* Y2ScRh3 (space group P4/mmm), Mg incorporated on the Sc sublattice (Mg(Sc)), 1 in 4: DFT-r2SCAN lattice constant a 3.324 Å, lattice constant c 10.12 Å, mean distance from the doped site to its 8 nearest neighbours 2.829 Å, change in volume per atom -0.838 %
* HfCoSi2(1 0 0) slab (space group Cmcm), 9.3 Å film: DFT-r2SCAN mean distance to the nearest neighbour 2.332 Å, distance between the film's outermost nuclei 7.981 Å, shortest distance between two atoms 2.107 Å
* In4GaPAs4(0 1 0) slab (space group Cm), 6.3 Å film: DFT-r2SCAN calculated band gap 0.73 eV
* CsKSiF6 (space group F-43m): SevenNet-l3i5 (machine-learned potential) volume 18.5 Å³/atom
* InGaSe2 (space group P3m1), sheet, 3 layers: vdW-DF-cx calculated band gap 0.82 eV
* VCrPd14 (space group P4/mmm), neutral Pd-site vacancy (v(Pd)) (site 2 of 5), 32-atom cell, from the pure elements: DFT-PBEsol (remark: doubtful) formation energy 1.47 eV
* SrCa3Zn2 (space group P4mm), neutral Ca-site vacancy (V(Ca)) (13-fold site), 24-atom cell: DFT-PBEsol density of states within about 0.4 eV of the Fermi level 0.908 states/eV per atom
* CaS2O6 (space group R3), sheet, 2 layers: HSE06+D3 cleavage energy 0.11 J/m2
* InAlS2 (space group I4/mcm), neutral interstitial Al (Al(i)), 32-atom cell, from the pure elements: DFT-PBEsol formation energy 2.40 eV
* TaMoS2Se2 (space group P2/m), sheet, 1 layer: HSE06+D3(BJ) density of states within about 0.2 eV of the Fermi level 0.261 states/eV per atom
* CaBi2F8, (100) film, about 8 Å thick (on the ordered crystal's own axes), with Br for the outermost F: DFT-r2SCAN work function 4.23 eV
* Ga6Se5S, Bi incorporated on the Se sublattice (Bi(Se)) (site 4 of 5) in a sheet, 1 in 15: PBEsol+D3(BJ) (remark: doubtful) work function 5.49 eV
* Sc2MoO6 (space group P4_2/mnm), neutral Sc-site vacancy (V(Sc)), 36-atom cell: DD-r2SCANH calculated gap between filled and empty levels 2.410 eV, net spin moment of the cell 1 μB, largest spin moment on one atom 0.977 μB
* MoPt4(1 0 0) slab (space group I4/m), 12.4 Å film: HISS work function 5.31 eV
* Ba3Mg2Cu2Sb4 (space group P-3m1), La incorporated on the Ba sublattice (La(Ba)) (12-fold site), 1 in 12: DFT-r2SCAN (remark: doubtful) net spin moment of the cell 0.332 μB, largest spin moment on one atom 0.065 μB
* WCo2Pt(1 0 0) slab (space group I-4m2), 3.7 Å film: DFT-r2SCAN net magnetic moment 0.94 μB/atom
* MgAg2SiSSe3(0 1 0) slab (space group Cm), 4.1 Å film: DFT-HSE06 surface energy 0.35 J/m2
* TaO2F (space group Ima2), Mo incorporated on the Ta sublattice (Mo(Ta)), 1 in 8: LDA+U (remark: doubtful: the moment doesn't fit the electron count, so bands are partly filled on this k-mesh) net spin moment of the cell 0.708 μB, largest spin moment on one atom 0.384 μB
* CuClI(1 0 0) slab (space group P-1), 8.1 Å film: DFT (LDA) density of states within about 0.2 eV of the Fermi level 1.157 states/eV per atom
* B-type Y2O3(0 0 1) slab, 22.5 Å film: HISS calculated smallest direct gap 2.362 eV; vs lab value: bulk Y2O3 (bixbyite, Ia-3): band gap 5.5 eV
* Mn2Fe2Pt4Ni5 (space group Cm): SOGGA net magnetic moment 1.33 μB/atom
* Y3Pt2Ni(1 0 1) slab (space group P4/mmm), 13.0 Å film: DFT-HSE06 (remark: doubtful: it includes the strain energy of another functional's geometry) surface energy 1.37 J/m2
* MgAg3Ga3(11-20) slab (space group R-3m), 8.3 Å film: DFT-r2SCAN surface energy 0.79 J/m2
* BaPdAlSi2(1 0 0) slab (space group I-4m2), 4.3 Å film: r2SCAN+rVV10 density of states within about 0.2 eV of the Fermi level 0.288 states/eV per atom
* Co2In3 (space group P-3m1): DFT-HSE06 density of states within about 0.4 eV of the Fermi level 0.365 states/eV per atom, spin polarisation near the Fermi level -39.38 %, largest spin moment on one atom 1.789 μB
* Ge3Si3C8 (space group R3m): DFT-HSE06 calculated widest gap near the Fermi level 1.442 eV, calculated gap between filled and empty levels 1.442 eV
* In4GaAs3Sb2 (space group R3m), (11-20) surface, 4.4 Å film: HSE12+SOC calculated band gap 2.14 eV
* Be2HgZnTe4(11-20) slab (space group P3m1), 10.4 Å film: HISS calculated smallest direct gap 2.466 eV
* NbRu2Al (space group Fm-3m): BEEF-vdW density of states within about 0.4 eV of the Fermi level 0.114 states/eV per atom
* YNi4Zn8 (space group C2/m), Pd substituting for Ni, 1 in 8: DFT-r2SCAN density of states within about 0.4 eV of the Fermi level 0.482 states/eV per atom
* CrB-type YGe(1 1 0) slab (space group Cmcm), 15.8 Å film: r2SCAN+D3(BJ) surface energy 1.85 J/m2
* Y2CrCo2Al (space group C2/m): PET-OMat-S (machine-learned potential) volume 16.9 Å³/atom